SevenNet-0 (machine-learned potential) gives Hf3ZrN2 (Amm2, no. 38) (remark: without LO-TO splitting) an ω_max(Γ) of 475 cm⁻¹.
HSE06 hybrid DFT predicts that In2SiSTe2 (P3m1, no. 156) (remark: without LO-TO splitting) has an ω_max(Γ) of 288 cm⁻¹.
optB88-vdW predicts that ZrPtS3Se (Cm, no. 8) (remark: doubtful: the gap is so narrow that the bands may be inverted) has an electron effective mass m* of 0.46 m_0.
r2SCAN meta-GGA gives Mg2CdZnTe4 (P-4m2, no. 115) (under 1.5 GPa) a dilatation ΔV/V of -3.356 %.
DFT (PBEsol) predicts that V3PdCu (I4mm, no. 107) (remark: without LO-TO splitting) has an ω_max(Γ) of 316 cm⁻¹.
DFT-LDA predicts that InGaAl2P2Sb2 (P2, no. 3) (-1.2% (001) biaxial strain) has a calculated E_g of 0.33 eV.
DFT (PBEsol) gives AuSbSe2 (R-3m, no. 166) an atomic volume of 30.0 Å^3/atom.
DFT-LDA gives Ca3SiO5 (P-43m, no. 215) an atomic volume of 13.0 Å^3/atom. Measurements on Ca3SiO5 (Cm) find a volume of 13.36 Å³/atom (diffraction).
r2SCAN meta-GGA predicts that FrAuS (Cmcm) (remark: without LO-TO splitting) has an ω_max(Γ) of 344 cm⁻¹.
PET-OMat-S (machine-learned potential) gives TiNb2Si2C5 (R3m, no. 160) a formation energy per atom of 0.05 eV/atom.
DFT (PBEsol) predicts that WCoCu (Imm2, no. 44) (at the lattice parameters of WCoPt) (remark: without LO-TO splitting) has an ω_max(Γ) of 210 cm⁻¹.
DFT (PBEsol) gives Rh3In (Pm-3m, no. 221) a lowest zone-centre optic mode frequency (negative when imaginary) of 126.3 cm⁻¹, an electron-phonon coupling strength λ of 0.542 and an electron mean free path λ (300 K) of 3.822 nm.